DFT results

With DFT (PBEsol), we obtain for GaAlP2 (R3m) (remark: without LO-TO splitting) a top optical phonon of 448 cm⁻¹.
Calculations on a nanosheet of MoS2 with PET-OMAD-S (machine-learned potential) (remark: without LO-TO splitting) yield a top optical phonon of 461 cm⁻¹.
Calculations on Ca3BiCl3 (Pm-3m) with PET-OMat-S+D3(BJ) (machine-learned potential) (remark: without LO-TO splitting) yield a top optical phonon of 253 cm⁻¹.
With MACE-MPA-0 (machine-learned potential), we obtain for YSc4AlN6 (P4mm) (remark: without LO-TO splitting) a top optical phonon of 699 cm⁻¹.
Calculations on antiperovskite Sc3AlC (Pm-3m) with SevenNet-l3i5 (machine-learned potential) (remark: without LO-TO splitting) yield a top optical phonon of 397 cm⁻¹.
With PET-OMat-S (machine-learned potential), we obtain for β-CsCl (remark: without LO-TO splitting) a top optical phonon of 87 cm⁻¹. As measured, CsCl (Pm-3m) has a highest zone-centre phonon of 101 cm⁻¹ (film, far-infrared transmission).
Calculations on R8 Si (R-3) (-2% biaxial strain in the (0001) plane) with DFT (r2SCAN) (remark: without LO-TO splitting) yield a top optical phonon of 503 cm⁻¹. When unstrained Si (diamond cubic, Fd-3m) is measured, the highest zone-centre phonon is 520 cm⁻¹ (single crystal, micro-Raman).
Calculations on orthorhombic LuCrO3 (pressurized to 3 GPa) with DFT (PBEsol) (remark: not the ground state; without LO-TO splitting) yield a top optical phonon of 661 cm⁻¹.
With SevenNet-l3i5 (machine-learned potential), we obtain for Pb2ZrSnO6 (R3m) (remark: without LO-TO splitting) a top optical phonon of 734 cm⁻¹.
With MACE-MPA-0 (machine-learned potential), we obtain for HfWO4 (C2/m) (remark: doubtful: it relaxed to a cell whose proportions differ from the given one's by over 8%; without LO-TO splitting) a top optical phonon of 620 cm⁻¹.
With PET-OMat-S (machine-learned potential), we obtain for HfNbVIrO8 (Pmmm) (remark: without LO-TO splitting) a top optical phonon of 762 cm⁻¹.
With DFT (PBE), we obtain for ordered Ge0.5Sn2.5N4 (Pm) (remark: without LO-TO splitting) a top optical phonon of 779 cm⁻¹.